DFT results

Within r2SCAN+rVV10, orthorhombic Sr2PdO3(001) with a cubic SrF2(111) overlayer is found to have a work of interfacial separation of 0.701 J/m², a smallest cross-interface atomic separation of 2.51 Å and an interface dipole Δ of 0.870 eV.

Within a dielectric-dependent hybrid with spin–orbit coupling, the junction between β-Ga1.75In0.25O3 and β-Ga0.75Al1.25O3 on β-Al0.25Ga1.75O3(010) (remark: this method failed a lab check: barrier for holes) is found to have a valence band offset of the first layer with respect to the second layer of 0.0272 eV.

a cubic KI(100)/tetragonal AgYTe2(100) stack, lattice match 2 was studied in r2SCAN+rVV10 with HSE06 band edges, where its valence band offset of the film with respect to the substrate equals -0.168 eV and its conduction band offset of the film with respect to the substrate equals 3.11 eV.

ordered inverse spinel dizinc stannate (No. 91) was studied in r2SCAN meta-GGA, where its atomic volume equals 12 Å³ per atom.

Within r2SCAN+rVV10, cubic CeO2(110) with an orthorhombic GeSe(001) overlayer is found to have a work of interfacial separation of 0.736 J/m², a smallest cross-interface atomic separation of 1.74 Å and an interface dipole Δ of 0.238 eV.

Within r2SCAN+rVV10, rhombohedral Ba3Nb2O8(0001) with a cubic CaF2(111) overlayer is found to have a work of interfacial separation of 0.346 J/m², a smallest cross-interface atomic separation of 2.32 Å and an interface dipole Δ of 1.22 eV.

Within r2SCAN+rVV10, tetragonal AgAuF4(100) with a cubic Pt(100) overlayer is found to have a smallest cross-interface atomic separation of 2.28 Å and an interface dipole Δ of -0.979 eV.

a film of cubic Ir(100) on cubic CaS(100) was studied in r2SCAN+rVV10 with HSE06 band edges (remark: this method failed a lab check: a barrier's change between two metals on one substrate), where its Schottky barrier to the conduction band equals 0.933 eV and its Schottky barrier to the valence band equals 2.46 eV.

Within r2SCAN+rVV10, cubic PtP2(100) with a hexagonal Tm(10-10) overlayer (remark: this method failed a lab check: work of separation) is found to have a work of interfacial separation of 4.04 J/m².

Within r2SCAN+rVV10, rhombohedral RbLuS2(0001) with a rhombohedral KLuS2(0001) overlayer, lattice match 2 is found to have a work of interfacial separation of 1.36 J/m², a smallest cross-interface atomic separation of 3.20 Å and an interface dipole Δ of 0.261 eV.

Within r2SCAN meta-GGA, orthorhombic molybdenum monoboride is found to have an atomic volume of 10 Å³ per atom. In the lab, MoB (I41/amd) shows a volume of 10.23 Å³/atom (diffraction).

Sc(0001) on YOF(0001) (rhombohedral oxyfluoride structure) was studied in r2SCAN+rVV10 with HSE06 band edges, where its Schottky barrier to the conduction band equals 1.38 eV.